At the r²SCAN level, CaFeIrGe2 (I-4m2) (+0.75% biaxial strain in the (100) plane) shows a lattice parameter c of 10.79 angstrom, a density of 8.121 g cm⁻³, a mean nearest-neighbour (NN) spacing of 2.595 angstrom, a smallest first-neighbour distance of iron of 2.457 angstrom, a maximum distance from Fe to its first-shell neighbors of 2.471 angstrom and a perpendicular strain ε⊥ along the (100) normal of -0.643 %. At the LDA level, B4 Co3 Fe1 (Pm) (remark: doubtful: it includes the strain energy of another functional's geometry) shows a heat of formation of -0.48 eV per atom. At the r²SCAN level, CaGaAsO (P63mc) (+0.75% shear strain between [0001] and [1-100]) shows a hole effective mass mh* harmonically averaged over directions of 0.235 m_0, a total energy per atom referenced to zero strain of 0.109 meV per atom and a σ_shear of 0.246 GPa. When GeS2 (P21/c) is measured, the formation enthalpy is -125 kJ/mol (at 298 K, by fluorine bomb calorimetry). According to LDA, germanium disulphide (Pa3̄) (remark: doubtful: it includes the strain energy of another functional's geometry) has a heat of formation of -0.12 eV per atom.